## monoclinic GaMoO4 (space group C2/m, no. 12), (11-1) face
r2SCAN+U+rVV10 results
surface energy: 1.48 J/m2

## trigonal MoGaGe (space group P3_212, no. 153), (2-1-11) face
the study of adsorption in HSE06+D4 (starting from r2SCAN's structures) results
adsorption energy of CO by HSE06+D4: -2.23 eV

## orthorhombic TlSrCl3 (space group Pnma, no. 62)
r²SCAN results
volume: 32.2 Å³/atom

## rhombohedral Ti3Ru4Si (space group R-3m, no. 166)
r²SCAN results
volume: 13.9 Å³/atom

## monoclinic Cu2GaS3 (space group Cc, no. 9)
HSE results
calculated band gap: 0.00 eV

## tetragonal InSb2Se (space group P4/mmm, no. 123)
GGA-PBEsol results
volume: 26.6 Å³/atom

## cubic Zr4Rh2N (space group Fd-3m, no. 227), (111) face
r²SCAN results
surface energy: 2.01 J/m2

## ErBi15Nb16O64 (space group P1)
HSE results
remark: 4f levels left out
calculated band gap: 3.84 eV

## HfNi12Ga3 (space group Im-3m)
r²SCAN results
shear modulus: 87 GPa
Young's modulus: 228 GPa

## tetragonal Ti3Re2Pt (space group P4/mmm, no. 123)
r²SCAN results
volume: 15.2 Å³/atom

## Ba2Zn2P3 (space group C2/m), interstitial B
r2SCAN+rVV10 results
remark: may include the filling of a band, with the framework broken
binding energy of one added B atom: -1.09 eV

## triclinic Ba8Ca7HgMo8F56 (space group P1, no. 1), (010) face
r2SCAN+U results
remark: may be polar
surface energy: 0.55 J/m2

## tetragonal La9As5O5 (space group P4/n, no. 85)
r2SCAN+rVV10 results
volume: 24.5 Å³/atom

## tetragonal TaVN (space group P4/nmm, no. 129)
r²SCAN results
calculated band gap: 0.00 eV

## rhombohedral ordered Mg0.75Cd0.25S (space group R-3m, no. 166), pH: 7
a Pourbaix diagram (r2SCAN+rVV10, with tabulated energies of ions and oxides) results
driving force to decompose in water at pH 7 and 1.23 V: 4.60 eV per atom
share of its atoms other than O and H that dissolve or leave as gas at pH 7 and 1.23 V: 100 %
volume of the solids with oxygen that it turns into at pH 7 and 1.23 V, over its own: 0.0

## Ga2GeO5 (space group Pnnm)
HSE results
least vertical distance from the electrons' band to the next, near its edge, in HSE06, up to 5 eV: 2.75 eV